Al$_{2}$CuS$_{4}$ (space group R3m) | PBE+D3(BJ) | lattice constant a 3.544 Å | lattice constant c 35.46 Å | density 3.173 g/cm³ | mean distance to the nearest neighbour 2.265 Å | mean spacing of the layers 11.82 Å
As$_{2}$CuY (space group P4/nmm), Si$_{\mathrm{As}}$ center (4-fold site), sublattice concentration 1/16 | DFT-PBE | lattice constant a 3.929 Å | lattice constant c 9.797 Å | mean distance from the doped site to its 4 nearest neighbours 2.403 Å | change in volume per atom -0.261 %
ordered Ga$_{0.75}$Al$_{0.25}$N (space group Cmmm) | DFT-PBE | lattice constant a 5.975 Å | lattice constant b 8.452 Å | lattice constant c 2.987 Å
CdMg$_{3}$O$_{6}$Zn$_{2}$ (space group P3m1), Al$_{\mathrm{Zn}}$ center (site 1 of 2), sublattice concentration 1/6 | DFT (LDA) | lattice constant a 3.262 Å | lattice constant c 15.74 Å | mean distance from the doped site to its 4 nearest neighbours 1.801 Å | change in volume per atom -0.337 %
hexagonal Li3P (space group P63/mmc), S substituting for P, 1 in 6 | DFT-PBE | lattice constant a 4.211 Å | lattice constant c 7.554 Å | mean distance from the doped site to its 11 nearest neighbours 2.679 Å | change in volume per atom -0.633 %
stannite CZGeSe | DFT-PBE | lattice constant a 5.665 Å | lattice constant c 11.30 Å [measured: a = 5.61, c = 11.047 Å (stannite, 300 K)]
HfN$_{4}$Si$_{2}$ (space group Pm), Ga$_{\mathrm{Si}}$ center (site 4 of 4), with 12.5% gallium | DFT (LDA) | lattice constant a 7.640 Å | lattice constant b 3.060 Å | lattice constant c 7.831 Å | mean distance from the doped site to its 4 nearest neighbours 1.894 Å | change in volume per atom 1.332 %
LiBi (space group P4/mmm), Zn substituting for Li, 12.5% Zn | DFT (r2SCAN) | lattice constant a 3.342 Å | lattice constant c 4.270 Å | mean distance from the doped site to its 12 nearest neighbours 3.221 Å | change in volume per atom 0.850 %
Si2N2O (space group Cmc21) | DFT-PBE | lattice constant a 8.966 Å | lattice constant b 5.549 Å | lattice constant c 4.898 Å | density 2.731 g/cm³ | mean distance to the nearest neighbour 1.678 Å | mean distance from Si to its 4 nearest neighbours 1.714 Å [measured: a = 8.871, b = 5.491, c = 4.85 Å (diffraction, on the paper's own axes), density = 2.84 g/cm³ (sinoite, calculated from X-ray cell)]
HfPtS$_{4}$ (space group P2/m) | rev-vdW-DF2 | lattice constant a 5.739 Å | lattice constant b 3.603 Å | lattice constant c 5.895 Å | density 6.840 g/cm³ | β of the conventional cell 92.09 °
Br$_{2}$Ca$_{2}$CuO$_{2}$, Se$_{\mathrm{Br}}$ center in a sheet, sublattice concentration 1/8 | DFT-PBEsol | lattice constant a 3.825 Å | height between the outermost atoms 5.964 Å | mean distance from the doped site to its 5 nearest neighbours 2.822 Å | change in area per atom 0.406 %
CdMgTe$_{3}$Zn (space group P6$_{3}$mc), Se$_{\mathrm{Te}}$ center (next to 1 Cd and 3 Mg), sublattice concentration 1/18 | DFT-PBEsol | lattice constant a 4.449 Å | lattice constant c 22.00 Å | mean distance from the doped site to its 4 nearest neighbours 2.599 Å | change in volume per atom -1.262 %